MgSc₂GeO₆ (P2₁/c, No. 14) was studied in rigid-ion Morse (force field) (remark: without LO-TO splitting), where its highest phonon wavenumber at q = 0 (without LO–TO splitting) equals 843 cm^-1.

CSi3 (Fmm2) was studied in PBE, where its V/N equals 16 Å^3/atom.

ordered Cs₀.₅Na₀.₅H (R-3m, No. 166) was studied in PBE+SOC (remark: doubtful), where its hole effective mass (harmonic mean over directions) equals 0.756 m_0.

Experimentally, H2FeO2 (P-3m1) has an ordered moment of 3.5 μB (for Fe, 10 K, neutron powder diffraction). Within rVV10, H₂FeO₂ (P-3m1, No. 164) is found to have a c44 of 27.21 GPa, a max. atomic spin moment ms of 3.611 μ_B and a Poisson's ratio (Voigt–Reuss–Hill average) of 0.267.

Within PBEsol, SnGe (P63/mmc) (remark: doubtful) is found to have a DOS(EF) of 0.462 states/eV per atom and an average electron speed at the Fermi level of 10.65 10⁵ m/s.

In experiments on Sn (alpha (diamond cubic), Fd-3m), the highest zone-centre phonon is 196.7 cm⁻¹ (film, 300 K, Raman mapping). α-tin (Fd-3m, No. 227) was studied in PBE+D3(BJ) (remark: without LO-TO splitting), where its highest phonon wavenumber at q = 0 (without LO–TO splitting) equals 181 cm^-1.

CsRbLiInCl₆ (F-43m, No. 216) was studied in PBEsol, where its D_calc equals 3.509 g/cm^3, its mean nearest-neighbor separation equals 2.734 Å, its unit-cell parameter a equals 10.15 Å and its mean distance between the lithium site and the 6 closest atoms equals 2.562 Å.

Ba₂SnTiO₆ (Amm2, No. 38) was studied in PBE, where its D_calc equals 6.290 g/cm^3, its mean nearest-neighbor separation equals 2.145 Å, its unit-cell parameter a equals 8.139 Å, its unit-cell parameter b equals 5.885 Å, its c equals 5.922 Å and its mean distance between the barium site and the 5 closest atoms equals 2.881 Å.

Co₁₀NiCu (P3m1, No. 156) (-1.6% biaxial strain in the (0001) plane) was studied in MACE-MPA-0 (machine-learned potential), where its V/N equals 11 Å^3/atom.

Within LDA (VWN), MnFe₇ (Cmmm, No. 65) is found to have a density of electronic states g(E) within roughly 0.2 eV on either side of the Fermi level of 1.088 states/eV per atom, a spin polarization ratio near the Fermi energy of 42.05 % and a max. atomic spin moment ms of 2.130 μ_B.

ordered AlTe₀.₅Se₀.₅ (P-6m2, No. 187) (+4.5% shear strain between [11-20] and [0001]) was studied in PBE+D3(BJ), where its calculated electronic band gap equals 0.8 eV.

LaTiAsO6 (P312) was studied in r²SCAN, where its calculated Eg^dir equals 3.087 eV.

Within LDA, Zn3InAlO6 (R3m) (-1% biaxial strain in the (0001) plane) is found to have a strain energy of 2.021 meV atom⁻¹ and an avg. in-plane stress (+ = tension) of -2.894 GPa.

Within PBE, 8H-silicon carbide (P6₃mc, No. 186) (+1.6% biaxial strain in the (0001) plane) (remark: doubtful) is found to have a strain energy of 8.552 meV atom⁻¹.

Ca₂Mg₄SbBi₃ (Cm, No. 8) was studied in LDA, where its V/N equals 28 Å^3/atom.

ordered Mo₀.₇₅W₀.₂₅S₂ (Imm2, No. 44) (+1.5% uniaxial strain along [001], other dimensions held) was studied in PBE, where its hole effective mass (harmonic mean over directions) equals 0.654 m_0.